First-principles data

Ba3N2(CN2)2 in C2/m was studied in r²SCANh, where its calculated Eg^dir equals 1.18 eV and its density equals 3.86 g/cm^3.
TlAgCd2S4 in I-4 was studied in DFT-HSE06, where its calculated Eg^dir equals 1.10 eV.
Within HSEsol, RaCd2As2 in Pnma, orthorhombic is found to have a calculated Eg^dir of 0.47 eV, a calculated fundamental gap including spin–orbit effects of 0.33 eV, a density of 7.35 g/cm^3 and an energy relative to competing phases of 6 meV/atom.
Rb2MnTe2 in Ibam, orthorhombic was studied in r²SCAN+rVV10, where its calculated Eg^dir equals 2.75 eV.
Experimentally, CoF3 (phase not stated) has a density of 3.88 g/cm³ (hexagonal crystals). Within r²SCANh, cobalt(III) fluoride in C2/c, monoclinic is found to have a calculated Eg^dir of 2.93 eV and a density of 4.00 g/cm^3.
In the lab, BiSiTe3 (R-3) shows a band gap of 0.25 eV (infrared absorption edge). BiSiTe3 in R-3, rhombohedral was studied in DFT-HSE06, where its calculated Eg^dir equals 1.29 eV.
Within DFT-HSE06, GaSCl in Pca21 is found to have a calculated Eg^dir of 4.53 eV.
cesium tetraiodoaluminate in I41/amd, tetragonal was studied in DFT-HSE06, where its calculated Eg^dir equals 4.26 eV.
Within DFT-HSE06, NbO2I in Pnma is found to have a calculated Eg^dir of 1.98 eV.
Li2GaBO4 in C2221 was studied in DFT-HSE06, where its calculated Eg^dir equals 6.37 eV.
Within DFT-HSE06, SrPa2O6 in P-3m1 is found to have a calculated Eg^dir of 5.17 eV and a density of 8.59 g/cm^3.
PbPdF6 in R-3m, rhombohedral was studied in DFT-HSE06, where its calculated Eg^dir equals 4.02 eV and its density equals 6.46 g/cm^3.
CrVF5 in C2/c, monoclinic was studied in PBE+U, where its calculated Eg^dir equals 1.96 eV.
BaSr(ClO4)Cl3 in Pmn21, orthorhombic was studied in DFT-HSE06, where its calculated Eg^dir equals 6.89 eV.
Within r²SCAN+rVV10, Cs2BaCaSb2 in Pccm, orthorhombic is found to have a calculated Eg^dir of 1.54 eV.
Experiment gives Sb2S3 (Pnma) a smallest direct gap of 1.72 eV (single crystal, optical absorption). stibnite (antimony sulfide) was studied in DFT-HSE06, where its calculated Eg^dir equals 1.96 eV.